We ran PBE+rVV10L on YNi2Si2 in I4/mmm and found that its calculated bandgap is 0.0 eV.

We ran GW (G0W0 from PBE) on HfZrO4 in P-4m2 (-1.5% biaxial strain in the (100) plane) and found that its calculated bandgap is 5.8 eV.

We ran LAK on InAl2P3 in P3m1 (uniaxial strain ε = +1% along [1-100]) and found that its calculated bandgap is 2.0 eV.

We ran PBE+D3(BJ) on ε-indium monoselenide ((0001)-plane biaxial strain: +3%) and found that its calculated bandgap is 0.0 eV. Measurements on unstrained InSe (P-6m2) find a band gap of 1.31 eV (4 K, near-band-edge photoluminescence peak).

When Cu2Al3 in R-3m is calculated with GGA-PBEsol, the calculated bandgap is 0.0 eV.

When WSSe in P-6m2 is calculated with HSE06@PBE, the calculated bandgap is 1.3 eV. Experimentally, WSSe (P3m1) has an optical gap of 1.89 eV (film, 1 layer, 4 K, reflectance contrast and photoluminescence).

When GdIn in Pm-3m is calculated with PBEsol+SOC, the calculated bandgap is 0.0 eV.

When PbCdSSe in P4/mmm is calculated with LAK, the calculated bandgap is 0.0 eV.

We ran LAK on TaMoS2Se2 in P3m1 (strained +2.25% in shear between [1-100] and [11-20]) and found that its calculated bandgap is 0.0 eV.

When cubic BaZrO3 in Pm-3m (-1.5% biaxial strain in the (001) plane) is calculated with rSCAN, the calculated bandgap is 3.8 eV. Experiment gives unstrained BaZrO3 (Pm-3m) a band gap of 4.97 eV (powder, 295 K, diffuse reflectance).

When Pb2SnSe3 in P-3m1 (in the unit cell of Pb2SnS3) is calculated with LAK, the calculated bandgap is 0.3 eV. Measurements on Pb2SnSe3 (alloy, Fm-3m) find a band gap of 0.1 eV (film, doped, 2 K, infrared Landau-level magneto-spectroscopy).

When diamond-cubic germanium is calculated with PBE0, the calculated bandgap is 1.3 eV.

We ran GGA-PBEsol on Pd2Si (palladium silicide) in P63/mmc (at 1.5 GPa) and found that its calculated bandgap is 0.0 eV. In the lab, Pd2Si (P-62m) at ambient pressure shows a band gap of 0 eV (a metal, no gap).

When K3NaCrCl6 in R-3m is calculated with GGA-PBEsol, the calculated bandgap is 0.0 eV.

We ran GGA-PBE on ordered NiGe0.25Si0.75 in R3 ((0001) in-plane biaxial strain of -3.6%, no out-of-plane cell relaxation) and found that its calculated bandgap is 0.0 eV.

We ran HSE on ordered Cd2MnSe1.5Te1.5 in Pm ((001) in-plane biaxial strain of -3.6%, no out-of-plane cell relaxation) and found that its calculated bandgap is 1.3 eV.

We ran PBE0@PBE on K4HgP2 in R-3m and found that its calculated bandgap is 2.3 eV.

We ran HSE06@PBE on ordered HgSe0.5Te0.5 in P2 and found that its calculated bandgap is 0.8 eV.

We ran mBJ on HfGeTi2O8 in P422 (at 10 GPa) and found that its calculated bandgap is 2.1 eV.

When ordered CaS0.5Se0.5 in P-6m2 is calculated with r²SCAN, the calculated bandgap is 3.0 eV.

We ran GGA-PBEsol on ordered Cd0.5Zn0.5SnO3 in R3 (R3 site ordering, fraction of unlike pairs = 54%) and found that its calculated bandgap is 0.6 eV.

We ran GW (G0W0 from PBE) on ordered In0.5Al0.5P0.5As0.5 in P3m1 and found that its calculated bandgap is 2.0 eV.

We ran DFT-LDA on HfSn3O6 in P4/mmm (at 6 GPa) and found that its calculated bandgap is 1.8 eV.

When GaBP2 in P3m1 is calculated with LDA+SOC (remark: doubtful: the gap is so narrow that the bands may be crossed or inverted), the calculated bandgap is 0.0 eV.

When HfTiCSi in Pmn21 (-1.2% biaxial strain in the (001) plane) is calculated with GGA-PBEsol, the calculated bandgap is 0.0 eV.

When Sn5SiC6 in P31m is calculated with r²SCAN, the calculated bandgap is 1.7 eV.

When Al3P2As in P3m1 is calculated with GW (G0W0 from LDA), the calculated bandgap is 1.9 eV.

We ran r2SCAN+D3(BJ)-ATM on H2CdO2 in P-3m1 (under uniaxial strain of -1.5% in the [0001] direction, other dimensions fixed) and found that its calculated bandgap is 2.3 eV. Experimentally, H2CdO2 (P-3m1) has a band gap of 4.45 eV (nanostructure, 40 nm, optical absorption).

We ran GGA-PBEsol on GdTaO4 in P2/c and found that its calculated bandgap is 3.5 eV.

We ran HSE06@PBE on ordered GeSe0.5S0.5 in Pmc21 ((001)-plane biaxial strain: +1.2%) and found that its calculated bandgap is 1.7 eV. As measured, unstrained GeSe0.5S0.5 (alloy, Pnma) has a band gap of 1.38 eV (polarised absorption and photoreflectance).

When LaPb2TaO6 in C2/m ((001)-plane biaxial strain: +1.5%) is calculated with GGA-PBEsol, the calculated bandgap is 1.8 eV.

When zinc-blende boron arsenide (at 4 GPa) is calculated with PBE+SOC, the calculated bandgap is 1.1 eV. In experiments on BAs (cubic (zinc blende), F-43m) at ambient pressure, the band gap is 1.82 eV (single crystal, 300 K, UV-visible absorption).